Simulation summary

* InS in I4/mcm, +0.75% uniaxial strain along [001]: DFT-PBE cell volume per atom 26.4 A^3/atom; vs measured: unstrained InS (Pnnm): volume 23.29 Å³/atom (diffraction)
* In3GaN4 in Pm: MACE-MPA-0+D3(BJ) (machine-learned potential) cell volume per atom 14.6 A^3/atom
* MnFe2 in I4/mmm, #139: DFT-PBEsol (remark: doubtful) cell volume per atom 10.4 A^3/atom
* GaB5N3P3 in P3m1, #156: DFT (LDA) cell volume per atom 9.5 A^3/atom